Computed values

AgPtB (P-3m1, trigonal) | DFT-LDA (remark: doubtful: the cells may differ in a second way, such as a distortion that only some of them made, so their differences needn't come from the stated change) | density of states N(E) averaged over approximately EF ± 0.4 eV 0.387 states/eV per atom
RuNiCo6 (Pmm2, orthorhombic) | MACE-MPA-0 (machine-learned potential) | bulk modulus B0 211 GPa
Nb4Mo (R-3m, rhombohedral) | PET-OMat-S (machine-learned potential) | Hill shear modulus 23.96 GPa | modulus of elasticity (Hill average) 68.91 GPa | C11 218.0 GPa | C12 167.9 GPa | C13 171.9 GPa | C33 204.0 GPa
Pd5Ga (Pmmn, orthorhombic) | r2SCAN meta-GGA | ΔHf -0.33 eV per atom
Cs2MgH4 (I4/mmm, tetragonal) | HSE06 hybrid DFT | theoretical bandgap 3.96 eV
Ag2HgPbSe4 (Pmn21, orthorhombic) | SevenNet-0 (machine-learned potential) | lowest zone-center optical phonon frequency (negative if imaginary) 19.17 cm⁻¹
Ru2BiO6 (P-31m, trigonal) | DFT-LDA (remark: doubtful: it includes the strain energy of another functional's geometry) | ΔHf -1.34 eV per atom
Mg2Hg3ZnS6 (P3m1, trigonal), under 1 GPa | AM05 | hole conductivity effective mass (directional harmonic mean) 0.341 mₑ
Ti4MoGeSi2 (Cmmm) | DFT (PBEsol) | longitudinal wave speed cL in a polycrystal 6.418 km/s | transverse acoustic velocity vT in polycrystalline form 3.205 km/s | ΘD (elastic) 437.7 K
BaPtBiO6 (P-31m) | DFT (PBEsol) | ΔHf -1.28 eV per atom
TiNiAl4 (P2/c, monoclinic) | MEAM (force field) (remark: doubtful: it relaxed to a cell whose proportions differ from the given one's by over 8%) | V/N 15.0 Å³ per atom
SnSiO4 (P312, trigonal), ordered, space group P312, 12% unlike pairs | vdW-DF (remark: doubtful: it includes the strain energy of another functional's geometry) | total energy with respect to the P63-ordered phase -4.192 meV atom⁻¹
CaZn2Si2 (I4/mmm, tetragonal) | OFR2 | density of states N(E) averaged over approximately EF ± 0.2 eV 0.183 states/eV per atom
CsCdAlP2 (C2/m, monoclinic) | r2SCAN meta-GGA (remark: doubtful) | hole conductivity effective mass (directional harmonic mean) 0.736 mₑ
Mn2Au4Cu3 (C2/m, monoclinic) | DFT (PBEsol) | ΔHf -0.02 eV per atom
BaPtIrGa2 (I-4m2, tetragonal) | MACE-MPA-0 (machine-learned potential) | V/N 21.4 Å³ per atom
Ru5Rh3 (Im-3m, cubic) | DFT (PBEsol) | V/N 13.8 Å³ per atom
beta-MoSi2 (P6222), -0.5% uniaxial strain along [11-20] | r2SCAN meta-GGA | lowest photon energy hν with α ≥ 10 μm⁻¹ 1.342 eV | reflectance at 589 nm 55.19 % | optical constant n at 589 nm 5.527 | k at 589 nm 2.594 | optical constant n at 193 nm 2.534 | k at 193 nm 3.666; vs measured: unstrained MoSi2 (C11b, I4/mmm): refractive index = 4.744 (single crystal, at 619.9 nm, in the basal plane, ellipsometry)
GaAlSe2 (P-6m2, hexagonal), biaxial ε∥ = -3%, (0001) plane | rev-vdW-DF2 | hole conductivity effective mass (directional harmonic mean) 0.359 mₑ | 50th-percentile optical transition energy 4.747 eV | E_strain 16.81 meV atom⁻¹ | mean biaxial stress (tension positive) -3.685 GPa
Cr4Al11 (P-1, triclinic), under 8 GPa | PBEsol+DMFT | quasi-particle mass in units of the bare band mass 1.428
delafossite CuInO2 (R-3m), -1% uniaxial strain along [1-100] | DFT-LDA | V/N 13.3 Å³ per atom; vs measured: unstrained CuInO2 (R-3m): volume = 13.60 Å³/atom (diffraction)
Y4SnWS2 (P2/m, monoclinic) | r2SCAN meta-GGA | bulk modulus B0 79 GPa
CTe2 (Pbcn, orthorhombic), under 2 GPa | r2SCAN+D3(BJ) | lattice constant a 6.251 Å | length of lattice vector b 7.194 Å | unit cell dimension c 7.472 Å | mass density 5.282 g/cm³ | average nearest-neighbor distance 1.907 Å | shortest center-to-vertex distance in the C coordination polyhedron 1.907 Å
Mg2Zn3Se3Te2 (R3m) | DFT (PBEsol) | theoretical smallest valence-to-conduction band gap at the same k-point 0.392 eV